With PBEsol, we obtain for GeO2 [Fm-3m] (remark: doubtful) a density of states N(E) averaged over approximately EF ± 0.2 eV of 0.016 states/eV per atom.
With PBE+U, we obtain for BCEuRe [Pmmn] a lattice parameter along the a axis of 3.464 Å, a b-axis lattice constant of 11.08 Å and a c of 6.004 Å.
With PBE, we obtain for a two-dimensional structure of Re2S5SeTa (-1.2% uniaxial strain in its plane, at right angles to a shortest lattice vector) a transverse in-plane strain ε_trans of 0.497 %.
Calculations on ordered W0.5Mo0.5S2 [C2/m] (at 1.5 GPa) with HSEsol yield a calculated min. direct gap of 2.057 eV. In experiments on W0.5Mo0.5S2 (alloy, P63/mmc) at ambient pressure, the smallest direct gap is 1.92 eV (80 K, reflectance).
With LDA, we obtain for the barium yttrium indium selenide Ba2YInSe5 [Cmc21] (-1% biaxial strain in the (001) plane) a directionally averaged hole effective mass (harmonic mean) of 0.439 m0.
With PBE+D2, we obtain for a two-dimensional structure of GeSb2SeTe3 (+1% biaxial strain in its plane) a calculated electronic band gap of 0.65 eV.
With PET-OMAD-S (machine-learned potential), we obtain for BC7Rb [Amm2] a cell volume per atom of 13.7 Å3/atom.
With PBE, we obtain for R8 Si [R-3] a relative energy ΔE vs. the lonsdaleite-type polymorph of 148.2 meV/atom.
With MACE-MPA-0+D3(BJ) (machine-learned potential), we obtain for the bismuth selenide Bi2Se3 [Pnma] (-1.6% biaxial strain in the (010) plane) a cell volume per atom of 27.4 Å3/atom. Measurements on unstrained Bi2Se3 (Pnma) find a volume of 28.11 Å³/atom (diffraction).
Calculations on Zr3Si3N8 [R3] with PBE yield a bulk modulus B0 of 150 GPa.
With PBE, we obtain for Y3AlO6 [Cm] a formation energy per atom of -3.34 eV per atom.
With PBE+D3(BJ), we obtain for the indium sulfide InS [P-6m2] an elastic modulus C33 of 34.16 GPa and an elastic modulus C44 of 11.09 GPa.